TiNb4 (Fmmm, No. 69)
functional: HSE
volume: 17.7 Å³ per atom

Ag2Ni5 (I4/mmm)
functional: r²SCAN
remark: doubtful
lowest optical phonon at the zone centre (negative if imaginary): 66.89 cm⁻¹

ZrMo2N3 (P-6m2, No. 187)
functional: r²SCAN
remark: doubtful
resistivity from phonons at 300 K (in the basal plane): 42.59 μΩ cm
resistivity from phonons at 300 K (along c): 1455 μΩ cm
electron-phonon coupling constant λ: 0.618
electrons' mean free path at 300 K: 3.154 nm

KTlCu4Nb2S8 (Pm, No. 6)
functional: r²SCAN
lattice constant a: 5.512 Å
lattice constant b: 7.429 Å
lattice constant c: 9.552 Å
density: 4.148 g/cm³
mean distance to the nearest neighbour: 2.428 Å
β of the conventional cell: 105.8 °

Zn2OS (I-42d)
functional: LDA
formation energy: -1.25 eV per atom

CsClF6 (R-3m, No. 166), +1% uniaxial strain along [11-20]
functional: HSE
computed band gap: 4.64 eV

LaZnAl (C2/m, No. 12)
functional: LAK
density of states within about 0.2 eV of the Fermi level: 0.667 states/eV per atom

Rb2CdZnBi2 (P-6m2)
functional: r²SCAN
volume: 38.4 Å³ per atom

AgNbSe3 (Cmcm)
functional: GGA-PBEsol
bulk modulus: 80 GPa

Pt3SiGe (Cmcm)
functional: LAK
remark: doubtful: it includes the strain energy of another functional's geometry
formation energy: -0.51 eV per atom

CdLa3O (Pm-3m, No. 221), +1% uniaxial strain along [110]
functional: HSE
lowest optical phonon at the zone centre (negative if imaginary): 73.47 cm⁻¹

Ti6C3N2 (C2/m, No. 12)
functional: r²SCAN
formation energy: -1.42 eV per atom

Al2GeTe (I-42d, No. 122)
functional: GGA-PBEsol
formation energy: -0.15 eV per atom

LaRh2Zn3 (P6/mmm, No. 191)
functional: r2SCAN+SOC
formation energy: -0.57 eV per atom

BaCuSn3 (I4mm, No. 107)
functional: BEEF-vdW
computed band gap: 0.00 eV

ordered Ba0.5Sr0.5Te (R3m, No. 160)
functional: rev-vdW-DF2
remark: doubtful: it includes the strain energy of another functional's geometry
formation energy: -1.75 eV per atom

Pd2RhAl (P4/mmm, No. 123)
functional: r2SCAN-L
density of states within about 0.2 eV of the Fermi level: 0.966 states/eV per atom
mean Fermi velocity: 3.591 10⁵ m/s

ordered In0.75Al0.25P (I-42m, No. 121), -0.8% biaxial strain in the (100) plane
functional: HSE
computed smallest direct gap: 2.011 eV
experiment: In0.75Al0.25P (alloy, P63mc): band gap = 2.05 eV (nanostructure, 300 K, cathodoluminescence)

ordered Ta1.5Nb0.5Mo (P4/mmm, No. 123)
functional: HSE12s
computed band gap: 0.00 eV

Mg2YCu2 (I4/mmm, No. 139)
functional: r²SCAN
lowest optical phonon at the zone centre (negative if imaginary): 115.7 cm⁻¹

Cd3Se2Te (Imm2, No. 44)
functional: PET-MAD-S 1.6 (machine-learned potential)
formation energy: -0.69 eV per atom

ordered GeS0.2Se0.4Te0.4 (R3m, No. 160), +1% biaxial strain in the (0001) plane
functional: PET-OMat-S (machine-learned potential)
lowest optical phonon at the zone centre (negative if imaginary): 33.70 cm⁻¹

ordered Mg0.5Zn0.5CuGa (P-3m1, No. 164)
functional: LDA
formation energy: -0.07 eV per atom

HfSn3Zr4N2 (Fmmm)
functional: r²SCAN
remark: without LO-TO splitting
highest zone-center phonon: 566 cm⁻¹

MgPb2SnSe4 (C2/m, No. 12)
functional: LDA
remark: doubtful: the gap is so narrow that the bands may be inverted
electron effective mass: 0.20 electron masses

HgCd3S2Se2 (Pmm2)
functional: evGW@r2SCAN
computed smallest direct gap: 1.199 eV

1T-zirconium(IV) sulfide
functional: r2SCAN+D3(BJ)
remark: without LO-TO splitting
highest zone-center phonon: 330 cm⁻¹
experiment: highest zone-centre phonon = 335 cm⁻¹ (Raman at room temperature)

Ca2PdSn3 (Cm, No. 8)
functional: r²SCAN
electron-phonon coupling constant λ: 0.433
electrons' mean free path at 300 K: 5.935 nm

Ba2Co2OSe2F2 (I4/mmm)
functional: r²SCAN
magnetic moment: 0.67 μB per atom

Cs3NbO2S2 (Imm2)
functional: r²SCAN
remark: doubtful
hole mass (harmonic mean over directions): 3.100 m_e

K2CaCdBiSb (I212121, No. 24)
functional: LDA
electron effective mass: 0.08 electron masses

chalcopyrite AGSe, +2.4% uniaxial strain along [110], other dimensions held
functional: GW (G0W0 from HSE06)
computed smallest direct gap: 1.643 eV
experiment: unstrained AgGaSe2 (I-42d): band gap = 1.76 eV (single crystal, 295 K, optical absorption edge)